1. Mo₂P [No. 11]: r2SCAN shear modulus 133 GPa, Young's modulus 337 GPa, Poisson ratio 0.27, density 8.32 g/cm³, hydrostatic bulk modulus 241 GPa, universal anisotropy index 0.27
2. La3Ga4Ge4 [P2/m]: r2SCAN shear modulus 50.9 GPa, Young's modulus 122 GPa, Poisson ratio 0.20, density 6.34 g/cm³, hydrostatic bulk modulus 67.7 GPa, universal anisotropy index 0.27
3. MgHgS₂ [No. 33]: r2SCAN shear modulus 17.4 GPa, Young's modulus 47.6 GPa, Poisson ratio 0.37, density 4.95 g/cm³, hydrostatic bulk modulus 58.8 GPa, universal anisotropy index 0.20
4. Ba5Al5Ge [P-6m2]: r2SCAN shear modulus 18.8 GPa, Young's modulus 47.3 GPa, Poisson ratio 0.26, density 4.29 g/cm³, hydrostatic bulk modulus 32.2 GPa, universal anisotropy index 0.06
5. TiPtGa [No. 194]: r2SCAN shear modulus 59.4 GPa, Young's modulus 160 GPa, Poisson ratio 0.34, density 11.3 g/cm³, hydrostatic bulk modulus 162 GPa, universal anisotropy index 0.69
6. C8H14O12Zn [P-1]: r2SCAN+rVV10 shear modulus 10.3 GPa, Young's modulus 27.4 GPa, Poisson ratio 0.34, density 2.05 g/cm³, hydrostatic bulk modulus 23.8 GPa, universal anisotropy index 3.0
7. AgAuO2 [P21/c]: r2SCAN shear modulus 21.1 GPa, Young's modulus 58.0 GPa, Poisson ratio 0.38, density 9.67 g/cm³, hydrostatic bulk modulus 72.9 GPa, universal anisotropy index 4.0
8. NbZn₁₂ [No. 139]: r2SCAN shear modulus 64.1 GPa, Young's modulus 162 GPa, Poisson ratio 0.26, density 7.89 g/cm³, hydrostatic bulk modulus 113 GPa, universal anisotropy index 0.23
9. C₁₁H₁₃CuN₅O₄ [No. 2]: r2SCAN+rVV10 shear modulus 8.9 GPa, Young's modulus 23.3 GPa, Poisson ratio 0.30, density 1.84 g/cm³, hydrostatic bulk modulus 18.2 GPa, universal anisotropy index 4.8
10. Hf₆MnSb₂ [No. 189]: r2SCAN shear modulus 64.8 GPa, Young's modulus 165 GPa, Poisson ratio 0.27, density 12.1 g/cm³, hydrostatic bulk modulus 117 GPa, universal anisotropy index 0.44
11. TiAgIn₂ [No. 123]: r2SCAN shear modulus 39.2 GPa, Young's modulus 103 GPa, Poisson ratio 0.31, density 8.27 g/cm³, hydrostatic bulk modulus 91.0 GPa, universal anisotropy index 0.56
12. LiC₂HO₄·H₂O [No. 1]: r2SCAN shear modulus 18.2 GPa, Young's modulus 46.4 GPa, Poisson ratio 0.27, density 1.88 g/cm³, hydrostatic bulk modulus 24.3 GPa, universal anisotropy index 4.6
13. HfTi3P2 [I4mm]: r2SCAN shear modulus 90.2 GPa, Young's modulus 228 GPa, Poisson ratio 0.27, density 6.91 g/cm³, hydrostatic bulk modulus 162 GPa, universal anisotropy index 0.47
14. MgNb₄Rh₅ [No. 123]: r2SCAN shear modulus 73.8 GPa, Young's modulus 197 GPa, Poisson ratio 0.34, density 9.76 g/cm³, hydrostatic bulk modulus 200 GPa, universal anisotropy index 0.52
15. Co₂F₅ [No. 9]: r2SCAN+U shear modulus 29.8 GPa, Young's modulus 76.8 GPa, Poisson ratio 0.29, density 4.33 g/cm³, hydrostatic bulk modulus 53.8 GPa, universal anisotropy index 0.82
16. Nb4MoGe3 [I4/mcm]: r2SCAN shear modulus 106 GPa, Young's modulus 270 GPa, Poisson ratio 0.28, density 8.73 g/cm³, hydrostatic bulk modulus 200 GPa, universal anisotropy index 0.12
17. C5H8N4O6 [P-1]: r2SCAN+rVV10 shear modulus 7.5 GPa, Young's modulus 20.1 GPa, Poisson ratio 0.34, density 1.78 g/cm³, hydrostatic bulk modulus 16.8 GPa, universal anisotropy index 9.2
18. TaO(PO₄) [No. 9]: r2SCAN shear modulus 55.7 GPa, Young's modulus 136 GPa, Poisson ratio 0.22, density 5.45 g/cm³, hydrostatic bulk modulus 49.1 GPa, universal anisotropy index 4.6
19. cubic BaFeO₃: r2SCAN+U shear modulus 94.8 GPa, Young's modulus 235 GPa, Poisson ratio 0.24, density 6.44 g/cm³, hydrostatic bulk modulus 149 GPa, universal anisotropy index 0.26; vs measured: bulk modulus = 120 GPa (powder X-ray diffraction in a diamond-anvil cell to 50 GPa); BaFeO3 (perovskite type): density = 6.303 g/cm³ (X-ray cell volume)
20. CoRuSn₄ [No. 97]: r2SCAN shear modulus 65.3 GPa, Young's modulus 164 GPa, Poisson ratio 0.26, density 9.19 g/cm³, hydrostatic bulk modulus 113 GPa, universal anisotropy index 0.17
21. Ti₂ZnAl [No. 123]: r2SCAN shear modulus 74.7 GPa, Young's modulus 184 GPa, Poisson ratio 0.23, density 4.94 g/cm³, hydrostatic bulk modulus 113 GPa, universal anisotropy index 1.2
22. Mn2B3 [Cmcm]: r2SCAN shear modulus 161 GPa, Young's modulus 367 GPa, Poisson ratio 0.14, density 5.79 g/cm³, hydrostatic bulk modulus 162 GPa, universal anisotropy index 0.36
23. Hf₆CoCu [No. 139]: r2SCAN shear modulus 63.7 GPa, Young's modulus 162 GPa, Poisson ratio 0.27, density 12.9 g/cm³, hydrostatic bulk modulus 119 GPa, universal anisotropy index 0.23
24. Mn₃Ga₂Al [No. 65]: r2SCAN shear modulus 71.4 GPa, Young's modulus 173 GPa, Poisson ratio 0.21, density 6.54 g/cm³, hydrostatic bulk modulus 100 GPa, universal anisotropy index 0.64